NiO8ICl (R3, rhombohedral), nanosheet, 2L | PBE0 | computed bandgap energy: 4.20 eV
TiNiGe (Pnma, orthorhombic), (010) slab, 5.6 Å slab | GGA-PBEsol (remark: doubtful: it includes the strain energy of another functional's geometry) | E_surf: 2.63 J m⁻²
TaWMo2Se8 (Pmm2, orthorhombic), neutral selenium vacancy (site 1 of 4), vs. pure elements, 24 atoms/cell | PBE+D3(BJ) | energy of formation: 3.33 eV
CuPt-ordered Ga2PAs, (11-20) slab, 9.8 Å slab | GGA-PBE | ionisation energy: 5.13 eV
NbWS2Se2 (P3m1, trigonal), bismuth on the tungsten site, substitution level 1/4 | PBE+D3(BJ) (remark: doubtful) | density of states N(E) averaged over approximately E_F ± 0.4 eV: 0.542 states/eV per atom
GaAl2PAs2 (P3m1, trigonal), (11-20) slab, 7.9 Å slab | r²SCAN | ionisation energy: 5.63 eV
Ga3Al2P3As2 (Cm), Se substituting for As (next to 3 Al and 1 Ga), 1 in 6 | RPBE+D3 (remark: doubtful: it includes the strain energy of another functional's geometry) | substitution energy E_sub: 0.49 eV
Si7Ge (P-43m, cubic), phosphorus on the germanium site, substitution level 1/4 | PW91 | substitution energy E_sub: 0.19 eV
CdZnSeTe (R3m), (11-20) surface, 6.6 Å film | r²SCAN (remark: doubtful: it includes the strain energy of another functional's geometry) | E_surf: 0.36 J m⁻²
BiNbO4 (I4_1/amd, tetragonal) | GGA-PBEsol | average electron effective mass: 0.48 m0
GaAl4P3Sb2 (R3m, rhombohedral), (11-20) slab, 6.1 Å slab | GGA-PBEsol | ionisation energy: 5.10 eV
NaSbO2 (C2/c, monoclinic) | TPSS (remark: doubtful: it includes the strain energy of another functional's geometry) | ΔE_f: -1.56 eV per atom
MnP-type CrP, (001) slab, 8.9 Å slab | GGA-PBE (remark: doubtful) | E_surf: 2.28 J m⁻²
BeBr2 (C2/c) | HSE06@PBE | computed largest eigenvalue gap in the neighborhood of the Fermi level: 6.530 eV | computed E_LUMO − E_HOMO: 6.530 eV
wurtzite SiC | MACE-MPA-0 (machine-learned potential) | volume per atom: 10.6 Å³/atom [observed: volume = 10.34 Å³/atom (diffraction)]
Lu2Fe3NiB4C2 (C222, orthorhombic) | DFT-LDA | avg. distance from Fe to its 4 NNs: 2.062 Å
InAl6P7 (Cm, monoclinic), neutral phosphorus vacancy (site 5 of 7), simulation box of 42 atoms | r²SCAN (remark: doubtful) | net μ_spin per cell: 1 μB
Pb2ZrTiO6 (I4mm, tetragonal) | DFT-LDA | volume per atom: 12.9 Å³/atom
ZrMoWN3 (Cmc2_1, orthorhombic) | WC | computed bandgap energy: 0.00 eV
Zr3Ru3V2Si (P-6, hexagonal) | PET-MAD-S 1.6 (machine-learned potential) | volume per atom: 16.5 Å³/atom
TiRuO4 (Cmmm, orthorhombic), (100) slab, 9.7 Å slab | PET-OMat-S (machine-learned potential) | E_surf: 1.01 J m⁻²
cubic Li2S, (110) slab, 6.0 Å slab | r²SCAN | ionisation energy: 5.57 eV
Ga2TeSe (P-3m1, trigonal), nanosheet, 3L | PBE+D3(BJ) (remark: doubtful) | ionisation energy: 4.83 eV
BaSnS2, thin film exposing the (010) face, approx. thickness 12 Å, Sr instead of the outermost Ba | HSE06@PBE | computed bandgap energy: 2.38 eV